DFT results

InScO3 [R3c] by MACE-MPA-0 (machine-learned potential) → mean atomic volume 12.6 Å³/atom
rhombohedral ordered AlP0.5As0.5 [No. 160], biaxial ε∥ = -1.5%, (0001) plane by GFN1-xTB (tight binding) → mean atomic volume 21.0 Å³/atom
rhombohedral cadmium(II) chloride (CdCl2) [No. 166], biaxial ε∥ = +1.5%, (0001) plane by PBE+D3(BJ) → mean atomic volume 25.4 Å³/atom; vs measured: unstrained CdCl2 (R-3m): volume 24.94 Å³/atom (diffraction)
rutile titania, +2% axial strain in the [100] direction by revPBE → mean atomic volume 10.9 Å³/atom; vs measured: unstrained TiO2 (P42/mnm): volume 10.41 Å³/atom (diffraction)